First-principles data

AlCaMgZn [F-43m, #216], at 1.5 GPa by WC → average volume per atom 20.1 Å³/atom
As2In5Sb3 [R3m, #160] by PET-OMAD-S (machine-learned potential) → average volume per atom 32.0 Å³/atom
AlAsGa3Sb3 [Pm, #6] by HISS → average volume per atom 27.0 Å³/atom
AlRh2Zn [Fm-3m, #225] by MACE-MPA-0 (machine-learned potential) → average volume per atom 13.7 Å³/atom
C15 TaV2, +1.6% biaxial strain in the (111) plane by HISS → average volume per atom 14.7 Å³/atom; vs experimental value: unstrained TaV2 (Fd-3m): volume = 15.29 Å³/atom (diffraction)
Bi3O4I [P4/mmm] by DFT (PBEsol) → average volume per atom 18.8 Å³/atom
CdS6Se2Zn7 [P3m1, #156] by DFT (PBEsol) → average volume per atom 20.6 Å³/atom
Ag2HgSe3SiTe [Cm, #8], +1.5% biaxial strain in the (001) plane by DFT (PBEsol) → average volume per atom 26.5 Å³/atom